DFT results

With DFT (PBE), we obtain for Ga2Al2N3As in Cm (+1.5% uniaxial strain along [001]) a lattice constant a of 12.53 Å, a lattice constant b of 3.360 Å, a lattice constant c of 5.982 Å, a density of 4.629 g/cm³, a mean distance to the nearest neighbour of 2.015 Å and a shortest distance from As to its first shell of neighbours of 2.303 Å.
With DFT (r2SCAN), we obtain for tetragonal Pd4Se in P-42_1c, #114 (-1% biaxial strain in the (001) plane) a lattice constant a of 5.225 Å, a lattice constant c of 5.783 Å, a density of 10.62 g/cm³, a mean distance to the nearest neighbour of 2.458 Å, a shortest distance from Pd to its first shell of neighbours of 2.458 Å and a longest distance from Pd to its first shell of neighbours of 3.098 Å. In the lab, unstrained Pd4Se (P-421c) shows a = 5.23, c = 5.646 Å and a density of 10.74 g/cm³ (pycnometry).
Calculations on monoclinic CrMo2N6W3 in C2/m, #12 with DFT (PBE) yield a lattice constant a of 12.32 Å, a lattice constant b of 2.864 Å, a lattice constant c of 7.492 Å, a density of 12.20 g/cm³, a mean distance to the nearest neighbour of 2.141 Å and a β of the conventional cell of 115.1 °.
With PBE+D3(BJ), we obtain for trigonal ordered TiSeS0.5Te0.5 in P3m1, #156 a lattice constant a of 3.439 Å, a lattice constant c of 12.58 Å, a density of 5.326 g/cm³, a mean distance to the nearest neighbour of 2.545 Å, a shortest distance from S to its first shell of neighbours of 2.426 Å and a longest distance from S to its first shell of neighbours of 2.426 Å.
Calculations on rhombohedral Al2BiO6Sc in R3, #146 (+1.6% uniaxial strain along [0001]) with DFT (PBE) yield a lattice constant a of 5.261 Å, a lattice constant c of 13.58 Å, a density of 6.181 g/cm³, a mean distance to the nearest neighbour of 1.974 Å, a shortest distance from Al to its first shell of neighbours of 1.886 Å and a longest distance from Al to its first shell of neighbours of 2.017 Å.
Calculations on TaVSe5 in I4mm (at 3 GPa) with DFT (PBEsol) yield a lattice constant a of 6.577 Å, a lattice constant c of 10.94 Å, a density of 4.399 g/cm³, a mean distance to the nearest neighbour of 2.291 Å, a shortest distance from Ta to its first shell of neighbours of 2.318 Å and a longest distance from Ta to its first shell of neighbours of 2.424 Å.
With DFT (PBE), we obtain for LiAsF6 in R-3 a lattice constant a of 5.167 Å, a lattice constant c of 13.29 Å, a density of 3.176 g/cm³, a mean distance to the nearest neighbour of 1.810 Å, a shortest distance from F to its first shell of neighbours of 1.772 Å and a longest distance from F to its first shell of neighbours of 1.772 Å. In the lab, it shows a = 5.016, c = 13.028 Å (powder XRD).
Calculations on Cu2AsBr in P3m1 (-3% uniaxial strain along [11-20]) with DFT (PBEsol) yield a lattice constant a of 3.585 Å, a lattice constant c of 7.274 Å, a density of 5.940 g/cm³, a mean distance to the nearest neighbour of 2.326 Å, a shortest distance from Cu to its first shell of neighbours of 2.250 Å and a longest distance from Cu to its first shell of neighbours of 2.476 Å.
With PBE+U, we obtain for hexagonal Gd5Pb3Sn in P6_3/mcm, #193 a lattice constant a of 9.590 Å and a lattice constant c of 6.677 Å.
With DFT (PBE), we obtain for rhombohedral ordered Ge1.5Si1.5N4 in R3, #146 a lattice constant a of 9.440 Å, a lattice constant c of 5.796 Å, a density of 4.613 g/cm³, a mean distance to the nearest neighbour of 1.774 Å, a shortest distance from Si to its first shell of neighbours of 1.741 Å and a longest distance from Si to its first shell of neighbours of 1.800 Å.
With DFT (PBEsol), we obtain for a sheet of W2MoS5Se (-1% uniaxial strain along a shortest lattice vector) a lattice constant a of 5.425 Å, a lattice constant b of 9.513 Å, a mean distance to the nearest neighbour of 2.401 Å, a height between the outermost atoms of 3.296 Å, a shortest distance from S to its first shell of neighbours of 2.385 Å and a longest distance from S to its first shell of neighbours of 2.401 Å.
With DFT (PBEsol), we obtain for hexagonal ordered Ti2In0.5Al0.5N in P-6m2, #187 (+1.2% biaxial strain in the (11-20) plane) a lattice constant a of 3.032 Å, a lattice constant c of 13.89 Å, a density of 5.476 g/cm³, a mean distance to the nearest neighbour of 2.283 Å, a shortest distance from Al to its first shell of neighbours of 2.849 Å and a longest distance from Al to its first shell of neighbours of 3.032 Å.
With DFT (PBE), we obtain for K2Au4CdS4 in Ibam (+1.5% biaxial strain in the (010) plane) a lattice constant a of 7.194 Å, a lattice constant b of 10.66 Å, a lattice constant c of 15.06 Å, a density of 6.363 g/cm³, a mean distance to the nearest neighbour of 2.537 Å and a shortest distance from S to its first shell of neighbours of 2.329 Å. Measurements on K2Au4CdS4 (Ibam) find a = 6.973, b = 10.568, c = 14.69 Å (diffraction, on the paper's own axes).
Calculations on monoclinic ordered In0.25Ga0.5Al0.25Sb in Pm, #6 with DFT (PBEsol) yield a lattice constant a of 6.207 Å, a lattice constant b of 4.405 Å, a lattice constant c of 8.826 Å, a density of 5.286 g/cm³, a mean distance to the nearest neighbour of 2.670 Å and a β of the conventional cell of 90.03 °.
With DFT (PBE), we obtain for ZrAgZnC2 in I-4m2 a lattice constant a of 4.057 Å, a lattice constant c of 11.63 Å, a density of 5.004 g/cm³, a mean distance to the nearest neighbour of 2.130 Å, a shortest distance from Zn to its first shell of neighbours of 2.187 Å and a longest distance from Zn to its first shell of neighbours of 2.187 Å.
With rev-vdW-DF2, we obtain for SiGeC2 in P-6m2 a lattice constant a of 3.168 Å, a lattice constant c of 6.932 Å, a density of 3.438 g/cm³, a mean distance to the nearest neighbour of 1.829 Å, a shortest distance from C to its first shell of neighbours of 1.829 Å and a longest distance from C to its first shell of neighbours of 1.829 Å.
With PBE+D3(BJ), we obtain for trigonal ordered GaSe0.875S0.125 in P3m1, #156 (-2.4% biaxial strain in the (0001) plane) a lattice constant a of 3.661 Å, a lattice constant c of 32.02 Å, a density of 5.104 g/cm³, a mean distance to the nearest neighbour of 2.432 Å, a shortest distance from Ga to its first shell of neighbours of 2.363 Å and a longest distance from Ga to its first shell of neighbours of 2.446 Å.
Calculations on cubic Ga16Ni7Ti6 in Fm-3m, #225 (at 6 GPa) with DFT (PBEsol) yield a lattice constant a of 11.54 Å, a density of 7.829 g/cm³, a mean distance to the nearest neighbour of 2.428 Å, a shortest distance from Ni to its first shell of neighbours of 2.367 Å, a longest distance from Ni to its first shell of neighbours of 2.527 Å and a change in volume of -4.206 %.
With DFT (PBE), we obtain for rhombohedral ordered AlP0.5As0.5 in R3m, #160 (at 0.5 GPa) a lattice constant a of 3.963 Å, a lattice constant c of 19.42 Å, a density of 3.015 g/cm³, a mean distance to the nearest neighbour of 2.404 Å, a shortest distance from P to its first shell of neighbours of 2.381 Å and a longest distance from P to its first shell of neighbours of 2.409 Å.
With PBE+D3(BJ), we obtain for trigonal Te in P3_121, #152 (-0.75% biaxial strain in the (0001) plane) a lattice constant a of 4.283 Å, a lattice constant c of 6.002 Å, a density of 6.668 g/cm³, a mean distance to the nearest neighbour of 2.919 Å, a shortest distance from Te to its first shell of neighbours of 2.919 Å and a longest distance from Te to its first shell of neighbours of 2.919 Å. Experiment gives unstrained Te (P3121) a = 4.45, c = 5.93 Å (298 K). Experiment gives unstrained Te (hexagonal (trigonal symmetry), P3121) a density of 6.24 g/cm³ (298 K).
With DFT (PBE), we obtain for trigonal Cs2I6MnNi in P-3m1, #164 a lattice constant a of 8.280 Å, a lattice constant c of 6.879 Å, a density of 4.638 g/cm³ and a mean distance to the nearest neighbour of 3.072 Å.
Calculations on monoclinic BaO8V3 in P2_1/m, #11 with PBE+U yield a lattice constant a of 7.609 Å, a lattice constant b of 5.634 Å, a lattice constant c of 8.368 Å and a β of the conventional cell of 107.8 °. When it is measured, a = 7.432, b = 5.549, c = 8.2 Å (monoclinic, powder XRD, on the paper's own axes).
Calculations on monoclinic Mn2Nb2NiO8 in C2/c, #15 with PBE+U yield a lattice constant a of 19.20 Å, a lattice constant b of 6.112 Å, a lattice constant c of 5.277 Å and a β of the conventional cell of 90.30 °.
Calculations on monoclinic B3BaLiS6 in Cc, #9 (+3% biaxial strain in the (001) plane) with DFT (PBE) yield a lattice constant a of 15.66 Å, a lattice constant b of 9.170 Å, a lattice constant c of 8.419 Å, a density of 2.342 g/cm³, a mean distance to the nearest neighbour of 1.998 Å and a shortest distance from B to its first shell of neighbours of 1.787 Å. In experiments on B3BaLiS6 (Cc), a = 15.116, b = 8.824, c = 8.179 Å (diffraction, on the paper's own axes).
Calculations on tetragonal O4TiV in I-4m2, #119 with DFT (PBE) yield a lattice constant a of 3.767 Å, a lattice constant c of 9.566 Å, a density of 3.984 g/cm³, a mean distance to the nearest neighbour of 1.927 Å, a shortest distance from O to its first shell of neighbours of 1.919 Å and a longest distance from O to its first shell of neighbours of 2.022 Å.
Calculations on In7Bi in P-6m2 with DFT (PBEsol) yield a lattice constant a of 6.619 Å, a lattice constant c of 5.527 Å, a density of 8.020 g/cm³ and a mean distance to the nearest neighbour of 3.293 Å.
With PBE+D3(BJ), we obtain for trigonal Nb2S8SnZr in P3m1, #156 (-1.6% biaxial strain in the (0001) plane) a lattice constant a of 3.438 Å, a lattice constant c of 23.11 Å, a density of 4.577 g/cm³, a mean distance to the nearest neighbour of 2.505 Å, a shortest distance from Zr to its first shell of neighbours of 2.519 Å and a longest distance from Zr to its first shell of neighbours of 2.521 Å.
Calculations on orthorhombic PdPt2Te3 in Cmc2_1, #36 (+1% biaxial strain in the (001) plane) with DFT (PBE) yield a lattice constant a of 4.300 Å, a lattice constant b of 22.46 Å, a lattice constant c of 5.628 Å, a density of 10.75 g/cm³, a mean distance to the nearest neighbour of 2.812 Å and a shortest distance from Pd to its first shell of neighbours of 2.811 Å.
With DFT (PBE), we obtain for rhombohedral ordered Ga0.5Al0.5P0.5Sb0.5 in R3m, #160 (-1% biaxial strain in the (0001) plane) a lattice constant a of 4.092 Å, a lattice constant c of 20.48 Å, a density of 4.185 g/cm³, a mean distance to the nearest neighbour of 2.457 Å, a shortest distance from Sb to its first shell of neighbours of 2.586 Å and a longest distance from Sb to its first shell of neighbours of 2.691 Å.
Calculations on HfTi3O8 in Cmmm (+1.5% biaxial strain in the (010) plane) with DFT (PBEsol) yield a lattice constant a of 6.649 Å, a lattice constant b of 6.559 Å, a lattice constant c of 6.117 Å, a density of 5.603 g/cm³, a mean distance to the nearest neighbour of 1.975 Å and a shortest distance from O to its first shell of neighbours of 1.963 Å.
Calculations on trigonal AlN3Sc2 in P-3m1, #164 (+1% uniaxial strain along [1-100]) with DFT (PBEsol) yield a lattice constant a of 3.099 Å, a lattice constant c of 7.474 Å, a density of 4.272 g/cm³, a mean distance to the nearest neighbour of 2.152 Å, a shortest distance from Sc to its first shell of neighbours of 2.205 Å and a longest distance from Sc to its first shell of neighbours of 2.221 Å.
With DFT (PBE), we obtain for tetragonal Mn3S2Se in I-4m2, #119 (remark: not the ground state) a lattice constant a of 4.057 Å, a lattice constant c of 17.19 Å, a density of 3.613 g/cm³, a mean distance to the nearest neighbour of 2.466 Å, a shortest distance from Se to its first shell of neighbours of 2.556 Å and a longest distance from Se to its first shell of neighbours of 2.556 Å.